Crystal, Space group, System, measured, Functional, Result
monoclinic SnTiO3 (tin titanium oxide), P2_1/m, "(010)-oriented surface, slab thickness = 5.6 Å", -, HSE, calculated minimum vertical band gap 3.725 eV
monoclinic WMoS3Se, Pm, -, -, PBE0@PBE, calculated minimum vertical band gap 2.707 eV
Pb5S2I6, C2/m, "sheet, 2 layers", bulk Pb5S2I6 (C2/m): band gap = 1.73 eV (diffuse reflectance), vdW-DF-cx, calculated minimum vertical band gap 1.863 eV
rhombohedral Na3LaCl6 (sodium lanthanum chloride), R-3, -, -, HSE12s, calculated minimum vertical band gap 6.897 eV; harmonic mean of the directional hole effective masses 3.049 m0
monoclinic In4GaAs4Sb, Cm, "(010)-oriented surface, slab thickness = 8.6 Å", -, HISS, calculated minimum vertical band gap 1.727 eV
trigonal GaAl3As3Sb, P3m1, "(11-20)-oriented surface, slab thickness = 8.2 Å", -, HSE, calculated minimum vertical band gap 2.054 eV
cristobalite-type germanium dioxide, P4_12_12, -, "GeO2 (rutile, P42/mnm): band gap = 4.68 eV", HISS, calculated minimum vertical band gap 6.628 eV
InGaS2, P21/m, "(010) surface, 9.2 Å film", -, GGA-PBEsol, calculated minimum vertical band gap 1.486 eV
AgBS2, -, "slab cut parallel to the (001) plane, ≈9-Å-thick layer with the outermost S substituted by O, indices in the ordered crystal's lattice basis", -, HSE, calculated minimum vertical band gap 3.072 eV
orthorhombic SnTeS4, Pmn2_1, "isolated sheet, N = 4 layers", -, HISS, calculated minimum vertical band gap 1.725 eV; harmonic mean of the directional hole effective masses 0.519 m0
monoclinic In2SnBr2I2, C2/m, "(001)-oriented surface, slab thickness = 15.0 Å", -, HSE, calculated minimum vertical band gap 2.036 eV
monoclinic K5AuCl4 (potassium gold chloride), C2/m, "(010)-oriented surface, slab thickness = 4.4 Å", -, r²SCAN, calculated minimum vertical band gap 4.109 eV
orthorhombic lanthanum tantalate, -, "(110)-oriented surface, slab thickness = 3.8 Å", -, GGA-PBEsol, calculated minimum vertical band gap 4.292 eV
monoclinic PbTiO3 (lead titanate), C2/m, -, -, HSE, calculated minimum vertical band gap 3.962 eV
rhombohedral Te2As2Se, R-3m, "isolated sheet, N = 2 layers", -, PBEsol+D3(BJ), calculated minimum vertical band gap 0.792 eV
Cd5SSe4, I-4m2, "(100) surface, 6.4 Å film", -, HISS, calculated minimum vertical band gap 2.708 eV
Ag2TeS2Se, Cmc21, -, -, HSE, calculated minimum vertical band gap 2.379 eV
orthorhombic Mg2Cd3Se2Te3, Imm2, "(100)-oriented surface, slab thickness = 4.5 Å", -, HISS, calculated minimum vertical band gap 3.045 eV
orthorhombic SrO3 (strontium oxide), Aea2, -, -, mBEEF, calculated minimum vertical band gap 3.275 eV
orthorhombic In2S3 (indium sulfide), Pbam, "isolated sheet, 1L nanosheet", "bulk In2S3 (β, I41/amd): smallest direct gap = 2.03 eV (300 K, optical)", HISS, calculated minimum vertical band gap 3.353 eV; harmonic mean of the directional hole effective masses 0.615 m0
rhombohedral Ca2AsI, R-3m, -, -, HISS+SOC, calculated minimum vertical band gap 2.897 eV
BaTiS4, C2/c, "(001) surface, 11.1 Å film", -, r²SCAN+D3(BJ), calculated minimum vertical band gap 1.654 eV
KCNS, -, "slab cut parallel to the (010) plane, ca. 13 Å thick, outermost sulfur exchanged for selenium", -, MS2, calculated minimum vertical band gap 4.482 eV
ZnAlPS, -, "slab cut parallel to the (11-20) plane, ≈13-Å-thick layer with the outermost P substituted by As, indices in the ordered crystal's lattice basis", -, HSE, calculated minimum vertical band gap 2.799 eV